Simulation summary

Task: estimate the DFT-LDA result for Yb2PdAuSb2 [P-4m2].
Answer: calculated band gap 0.0 eV

Task: estimate the DFT (PBEsol) result for MoPO5 [#15] (pressurized to 6 GPa).
Answer: calculated band gap 0.0 eV

Task: estimate the DFT (PBEsol) result for MnNbO$_{3}$ [R$\bar{3}$].
Answer: calculated band gap 0.0 eV

Q: What does HSE06+D3(BJ) give for C$_{26}$H$_{16}$O$_{2}$ [P2/c]?
A: The calculated band gap is 3.3 eV.

Task: estimate the DFT (PBEsol) result for weberite-type Ag$_{2}$Te$_{2}$O$_{7}$ (biaxially strained by +1.5% in the (001) plane, cell otherwise fixed).
Answer: calculated band gap 0.0 eV

Q: What does HSE06 hybrid DFT give for MnTiF6 [Fm-3m] (-1.5% biaxial strain in the (111) plane)?
A: The calculated band gap is 3.5 eV.

Q: What does HSE03 give for ordered CdS$_{0.8}$Se$_{0.2}$ [I4/m]?
A: The calculated band gap is 0.8 eV.

Task: estimate the DFT (PBEsol) result for Ba2ScTaO6 [P4/mmm] (-1.5% uniaxial strain along [001], other dimensions held).
Answer: calculated band gap 1.0 eV
When unstrained Ba2ScTaO6 (Fm-3m) is measured, the band gap is 4.66 eV (powder, diffuse reflectance).

Task: estimate the r2SCAN+rVV10 result for TiNiAl$_{6}$ [C2].
Answer: calculated band gap 0.0 eV

Task: estimate the SCAN+rVV10 result for ZrTaSTe$_{3}$ [P3m1].
Answer: calculated band gap 0.0 eV

Task: estimate the EV93 result for GeBr$_{4}$ [C2/c] (at 8 GPa).
Answer: calculated band gap 2.8 eV

Q: What does DD-RSH-CAM give for C8H8BrNO2 [P21]?
A: The calculated band gap is 4.9 eV.

Task: estimate the HSE06 hybrid DFT result for ordered Si$_{0.5}$Sn$_{0.5}$ [P4$_{1}$22].
Answer: calculated band gap 0.5 eV

Q: What does PBEsol+DMFT give for CsTlRuBr$_{6}$ [P4$_{2}$/mmc]?
A: The calculated band gap is 0.4 eV.

Task: estimate the r2SCAN+D3(BJ) result for C$_{3}$H$_{3}$IN$_{2}$O$_{3}$ [P2$_{1}$/m].
Answer: calculated band gap 3.0 eV

Q: What does vdW-DF3-opt2 give for Ag$_{3}$Pd$_{3}$InSb [Imm2] ((010) biaxial strain, ε = -2.4%)?
A: The calculated band gap is 0.0 eV.

Task: estimate the OFR2 result for CrVZrN$_{3}$ [P3m1] (biaxially strained by +1.5% in the (0001) plane, cell otherwise fixed) (remark: doubtful).
Answer: calculated band gap 0.0 eV

Q: What does GW (G0W0@PBE) give for ZnGa2SnN4 [Pm]?
A: The calculated band gap is 1.0 eV.

Q: What does PBEsol+D3(BJ) give for InAl$_{5}$As$_{3}$P$_{3}$ [P3m1] (at 1.5 GPa)?
A: The calculated band gap is 0.4 eV.

Task: estimate the HSE06 hybrid DFT result for Cd$_{3}$Sn$_{2}$Se$_{3}$TeS [Cm] (with the lattice vectors of Cd$_{3}$Zn$_{2}$Se$_{3}$TeS) (remark: doubtful: a control may not isolate what it is meant to, or may not be quite as described).
Answer: calculated band gap 1.5 eV

Task: estimate the HSE06 hybrid DFT result for Mn$_{5}$Fe [Cm] ((100) biaxial strain, ε = -1.6%).
Answer: calculated band gap 0.0 eV

Task: estimate the PBEsol+DMFT result for V$_{3}$Te$_{2}$Se$_{4}$ [Cm] (uniaxial strain ε = -2% along [010]).
Answer: calculated band gap 0.0 eV

Q: What does r2SCAN+D3(BJ) give for CHF$_{3}$ [P6$_{3}$] (at 3 GPa)?
A: The calculated band gap is 10.8 eV.

Task: estimate the DFT (PBEsol) result for V$_{3}$Nb$_{7}$ [C2/m].
Answer: calculated band gap 0.0 eV

Task: estimate the HSE06 hybrid DFT result for Sn$_{2}$TaZrO$_{6}$ [R3m].
Answer: calculated band gap 0.0 eV

Q: What does DFT-LDA give for SnClI [Pnma]?
A: The calculated band gap is 2.3 eV.

Task: estimate the HSE06 hybrid DFT result for Li2InGaSe2Te2 [P1].
Answer: calculated band gap 1.2 eV

Q: What does DFT-LDA give for WSb$_{2}$ [I4/mcm]?
A: The calculated band gap is 0.0 eV.

Q: What does optB86b-vdW give for ordered Mg$_{0.25}$Zn$_{0.75}$S$_{0.5}$Te$_{0.5}$ [R3m]?
A: The calculated band gap is 0.4 eV.

Q: What does r2SCAN+SOC give for YNi$_{2}$B$_{2}$ [Fddd]?
A: The calculated band gap is 0.0 eV.

Task: estimate the DFT-LDA result for Pt2NiZn [Pmmm] (no spin).
Answer: calculated band gap 0.0 eV

Q: What does HSE06 hybrid DFT give for ScSeTe [P$\bar{1}$]?
A: The calculated band gap is 0.9 eV.